{"formula": "tantalum silicide (TaSi)", "sg": "Pnma", "xc": "DFT-r2SCAN", "mean atomic volume [Å³/atom]": 15.2}
{"formula": "Ni-Au-Sn compound Ni5AuSn6", "sg": "R-3", "xc": "SevenNet-l3i5 (machine-learned potential)", "mean atomic volume [Å³/atom]": 18.4}
{"formula": "titanium vanadium nitride (TiV2N)", "sg": "P4/nmm", "xc": "SevenNet-l3i5 (machine-learned potential)", "mean atomic volume [Å³/atom]": 11.8}
{"formula": "NaZr2AsTe2", "sg": "R-3m", "xc": "BEEF-vdW", "mean atomic volume [Å³/atom]": 25.6}
{"formula": "Ge3C", "sg": "P3m1", "case": "-2.4% biaxial strain in the (10-10) plane", "xc": "r²SCAN+rVV10", "mean atomic volume [Å³/atom]": 16.6}
{"formula": "marcasite-type ruthenium dinitride", "xc": "PET-OMAD-S (machine-learned potential)", "mean atomic volume [Å³/atom]": 8.8}
{"formula": "Pt-Pd-Li-Au compound Pt4Pd6LiAu", "sg": "I4/mmm", "xc": "MACE-MPA-0 (machine-learned potential)", "mean atomic volume [Å³/atom]": 15.5}
{"formula": "periclase (magnesium oxide)", "case": "+3.6% isotropic strain within the (110) plane", "xc": "DFT (LDA)", "mean atomic volume [Å³/atom]": 9.5, "expt.": "unstrained MgO (Fm-3m): volume 9.35 Å³/atom (300 K, diffraction)"}
{"formula": "magnesium cadmium mercury telluride (MgCdHg2Te4)", "sg": "I-42m", "xc": "DFT (LDA)", "mean atomic volume [Å³/atom]": 33.6}
{"formula": "strontium platinum silicide (SrPtSi3)", "sg": "Fmm2", "xc": "HSEsol", "mean atomic volume [Å³/atom]": 18.0}
{"formula": "LaRu2Si2N", "sg": "I4/mmm", "case": "[110] axis strained uniaxially by -1.5%", "xc": "optB88-vdW", "mean atomic volume [Å³/atom]": 16.2}
{"formula": "Ta2VSiC4", "sg": "P3m1", "xc": "DFT-PBEsol", "mean atomic volume [Å³/atom]": 12.4}
{"formula": "barium magnesium copper phosphide (BaMgCu2P2)", "sg": "P-3m1", "case": "-1% isotropic strain within the (11-20) plane", "xc": "DFT-PBEsol", "mean atomic volume [Å³/atom]": 17.9}
{"formula": "titanium silicide (Ti2Si)", "sg": "P6_3/mmc", "xc": "DFT-r2SCAN", "mean atomic volume [Å³/atom]": 15.0}
{"formula": "Be2SnSiP4", "sg": "I-4", "xc": "DFT-r2SCAN", "mean atomic volume [Å³/atom]": 18.2}
{"formula": "MgAg2GeO4", "sg": "I-4", "xc": "r²SCAN+D3(BJ)-ATM", "mean atomic volume [Å³/atom]": 13.6}